First-principles data

titanium selenide (Ti3Se4) (C2/m) by PET-OMat-S (machine-learned potential) → volume 20 Å³/atom
Mn-Au-Cu compound MnAu3Cu (C2/c) by PBEsol → magnetic moment 0.8 μB/atom
cadmium sulfide (CdS) (R-3m) by rev-vdW-DF2 → elastic constant C13 10.04 GPa, elastic constant C33 26.69 GPa, elastic constant C44 5.57 GPa, Poisson's ratio (Hill average) 0.347 [experiment: CdS (hexagonal, P63mc): Poisson's ratio = 0.38 (polycrystal, 293 K)]
Ti2GeN (R-3m) by r²SCAN-L → density of states within about 0.2 eV of the Fermi level 0.666 states/eV per atom, mean Fermi velocity 3.801 10⁵ m/s
GeBi2S2Te2 (Imm2) by PET-MAD-S 1.6 (machine-learned potential) → formation energy -0.2 eV/atom
MoSi4C5 (R3m) by PBEsol → formation energy 0.0 eV/atom
tantalum niobium oxide (Ta3NbO10) (Cm), under 4 GPa pressure by GLLB-SC → calculated band gap 4.2 eV
monoclinic Ba2BiTaO6, -1.5% isotropic strain within the (010) plane by CAM-B3LYP → calculated band gap 6.5 eV [experiment: Ba2BiTaO6 (R-3): band gap = 3.2 eV (film, 40 nm, optical absorption)]
Zn4Hg3Se3Te4 (R3m), +1% isotropic strain within the (0001) plane by Stillinger-Weber (force field) → volume 28 Å³/atom
barium silver aluminum sulfide (BaAg2AlS4) (I-42m) by PET-MAD-S 1.6 (machine-learned potential) → formation energy -1.1 eV/atom
Fe7V6 (R-3m) by PET-OMat-S (machine-learned potential) → volume 12 Å³/atom
VTaMoMn (P42/mmc) by LDA → density of states within about 0.2 eV of the Fermi level 0.666 states/eV per atom
Ta-Ru compound Ta7Ru (I4/mmm) by HSE06 → calculated band gap 0.0 eV
sodium cobalt nickel oxide (Na2CoNiO4) (C2/m) by PBEsol → volume 10 Å³/atom
CsNa2SbSe4 (I-42m), uniaxial ε_[100] = +1.6%, ε⊥ = 0 by PBEsol → electron effective mass 0.74 m_e
GeSi4 (Imm2) by PBEsol → hole mass (harmonic mean over directions) 0.194 m_e